Computed values

C15 Fe<sub>2</sub>Zr, (1 0 0) face by r2SCAN meta-GGA => surface energy σ 2.50 J m-2
Bi<sub>2</sub>S<sub>2</sub>Se (#160) by r2SCAN+D4 => net spin moment 0.00 μ_B/atom
In<sub>2</sub>Se<sub>4</sub>Te (#87), substitutional Ti on the Te site by the study of a defect (r2SCAN+rVV10, against HSE06's band edges) => defect formation energy E<sub>f</sub> (E<sub>F</sub> at midgap, most favorable chemical potentials) 2.61 eV
SSb<sub>2</sub>Se<sub>2</sub> (#166) by HSE06 hybrid DFT => theoretical E<sub>g</sub> 0.16 eV [experiment: SSb2Se2 (alloy, Pnma): band gap 1.25 eV (nanostructure, optical absorption)]
BTaW (#63), (1 1 1) face by r2SCAN meta-GGA => E<sub>vac</sub> − E<sub>F</sub> 4.68 eV
CuIn<sub>2</sub>PSe<sub>2</sub> (#119) by HSE06 hybrid DFT => formation energy -0.51 eV atom⁻¹
perovskite CaO<sub>3</sub>Rh by r2SCAN meta-GGA => mean atomic volume 11.3 Å^3/atom
AsLa<sub>2</sub>Sn (#166) by r2SCAN meta-GGA => theoretical density 6.03 g/cm3, decomposition energy (negative if stable) 114 meV per atom, energy of cohesion 4.76 eV atom⁻¹, total density of states (TDOS) at E<sub>F</sub> 0.47 per eV per atom
Ag<sub>2</sub>HgSe<sub>4</sub>Si (#1) by r2SCAN meta-GGA => formation energy -0.32 eV atom⁻¹
AlNTi<sub>3</sub> (#127) by r2SCAN meta-GGA => theoretical density 4.42 g/cm3, decomposition energy (negative if stable) 40 meV per atom, energy of cohesion 5.53 eV atom⁻¹, total density of states (TDOS) at E<sub>F</sub> 0.67 per eV per atom
Ba<sub>2</sub>CrO<sub>6</sub>W (#139), (1 0 0) face, on: cation, u: W 6 by r2SCAN+U with 6 eV on W => cation-site CO adsorption energy -1.24 eV
Fe<sub>31</sub>Pd<sub>32</sub>Rh (#139) by r2SCAN meta-GGA => formation energy -0.12 eV atom⁻¹
sodalite-type Al<sub>6</sub>Ca<sub>4</sub>O<sub>13</sub> by r2SCAN meta-GGA => net spin moment 0.00 μ_B/atom
Ge<sub>2</sub>RhZr<sub>2</sub> (#12), compare: mixture by BEEF-vdW => BEEF-vdW formation energy -0.814 eV atom⁻¹, σ(ΔE<sub>f</sub>) over the BEEF-vdW ensemble 0.134 eV atom⁻¹, ensemble error estimate for the energy with respect to the mixture of competing phases 9 meV per atom, fraction of the ensemble in which it is lower in energy than the mixture of competing phases 0.00 %
As<sub>3</sub>Mg<sub>2</sub>PSn<sub>2</sub> (#5), interstitial Au atom by r2SCAN+rVV10 => partial atomic volume of a single added Au atom 32.9 Å^3, ΔM<sub>tot</sub> of the cell on adding one Au atom 0.00 Bohr magnetons
Be<sub>16</sub>CaTe<sub>32</sub>Zn<sub>15</sub> (#119) by HSEsol => theoretical band gap with SOC 2.19 eV, theoretical density 5.40 g/cm3, decomposition energy (negative if stable) 49 meV per atom
N<sub>4</sub>Ti<sub>3</sub>Zr (#221) by r2SCAN meta-GGA => mean atomic volume 10.2 Å^3/atom
Al<sub>4</sub>CdSb<sub>4</sub>Te (#160) by HSE06 hybrid DFT => theoretical minimum direct band gap 1.82 eV, theoretical band gap with SOC 1.59 eV
Ni5Si2 (Cccm) by DFT (PBEsol) => bulk modulus B<sub>0</sub> 222 GPa
B2 MnRh, (2 1 1) face by r2SCAN meta-GGA => surface energy σ 2.19 J m-2
HgMg<sub>3</sub>Te<sub>4</sub> (#215) by derived from HSE06, and from the study of doping limits (r2SCAN+rVV10, against HSE06's band edges) => energy span from the hole-doping limit to the electron-doping limit 1.60 eV
K<sub>2</sub>P<sub>2</sub>S<sub>6</sub> (#71) by r2SCAN+rVV10 => formation energy -0.80 eV atom⁻¹
Ge<sub>3</sub>N<sub>4</sub> (#159) by the study of doping limits (r2SCAN+rVV10, against HSE06's band edges) => upper limit of the Fermi level under n-type doping, measured down from the CBM -0.20 eV, p-type doping limit relative to the valence band maximum 0.90 eV, larger of the doping-limit offsets E<sub>C</sub> − E<sub>lim</sub>(n) and E<sub>lim</sub>(p) − E<sub>V</sub> 0.90 eV
GdFeO3-type O<sub>3</sub>TbV by r2SCAN+U => G-modulus 94 GPa